PBEsol+U+V (U and V by linear response) predicts that CoMn2F6 (space group P2/m) (element: Mn) has a largest magnetic moment on any atom calculated with PBEsol+U+V of 4.23 Bohr magnetons. r2SCAN meta-GGA gives BiSbS2F2 (space group Cmc2_1) an average volume per atom of 22 Å3/atom. r2SCAN meta-GGA predicts that MgZrN2 (space group I4_1/amd) has a theoretical min. direct gap of 1.01 eV. r2SCAN meta-GGA predicts that Ba2Rh2Ir2B (space group Imm2) has a modulus of elasticity in shear of 33 GPa and a tensile modulus of 91 GPa. r2SCAN meta-GGA gives AgInP2Se6 (space group P-31c) an average volume per atom of 26 Å3/atom. Experiment gives it a volume of 24.26 Å³/atom (diffraction). r2SCAN meta-GGA gives GdMgCu (space group P-62m) a theoretical density of 6.25 g/cm³, a cohesive energy Ec of 3.38 eV per atom and an electronic density of states at the Fermi level N(EF) of 0.75 per eV per atom. r2SCAN meta-GGA gives Nb2CBi2 (space group P-3m1) a theoretical density of 9.63 g/cm³, an energy above the lowest-energy combination of other phases of 34 meV atom⁻¹, a cohesive energy Ec of 5.33 eV per atom and an electronic density of states at the Fermi level N(EF) of 0.45 per eV per atom. r2SCAN meta-GGA gives CuNb(BO3)2 (space group R-3) an average volume per atom of 10 Å3/atom. r²SCANh gives HgMoO4 (mercury(II) molybdate) (space group C2/c) a theoretical E_gap of 3.4 eV. r²SCAN+rVV10 predicts that UNBr (uranium nitride bromide) (space group P6_3/mmc) has a heat of formation of -1.5 eV per atom. r²SCAN+rVV10 predicts that GeC4F2 (space group P2_1) has a heat of formation of -0.9 eV per atom. r²SCAN+U predicts that FeTiSbO6 (space group R3) has a theoretical density of 5.14 g/cm³ and an energy above the lowest-energy combination of other phases of 119 meV atom⁻¹. r2SCAN meta-GGA gives (C6H2O2Cl2)(Br2) (space group P-1) a heat of formation of -0.2 eV per atom. r2SCAN meta-GGA gives Rb2GaB5O10·4H2O (space group C222_1) a theoretical density of 2.53 g/cm³, an energy above the lowest-energy combination of other phases of 13 meV atom⁻¹ and a cohesive energy Ec of 5.05 eV per atom. HSE06 hybrid DFT gives BaMgZnBi2 (space group Pnma) a theoretical min. direct gap of 0.59 eV. r2SCAN meta-GGA gives RbNa2Mo3As3 (space group P2_1/m) (treated as non-magnetic) an average volume per atom of 25 Å3/atom. DFT (PBE) gives CaNH (space group Cmcm) a theoretical min. direct gap of 1.03 eV. r2SCAN meta-GGA predicts that Na3Cr2MoO6 (space group C2/m) has a heat of formation of -2.1 eV per atom. HSE06 hybrid DFT predicts that Y3Mg2N4Cl (space group R-3m) has a theoretical E_gap of 1.9 eV. r2SCAN meta-GGA gives RbNaBeF4 (space group P3m1) a net magnetic moment μ of 0.0 μB per atom. r²SCAN+rVV10 predicts that CsKPa2Se6 (space group Fm-3m) has a net magnetic moment μ of 0.0 μB per atom. r2SCAN meta-GGA gives Fe4NiP (space group Cmmm) a theoretical density of 7.67 g/cm³, an energy above the lowest-energy combination of other phases of 128 meV atom⁻¹, a cohesive energy Ec of 4.55 eV per atom and an electronic density of states at the Fermi level N(EF) of 0.53 per eV per atom. r2SCAN meta-GGA gives LuSbO4 (space group P2/c) a theoretical density of 8.03 g/cm³, an energy above the lowest-energy combination of other phases of 18 meV atom⁻¹ and a cohesive energy Ec of 5.62 eV per atom. r2SCAN meta-GGA predicts that Nb3S7 (space group P-6) has a S-p fraction of N(EF) of 60 %.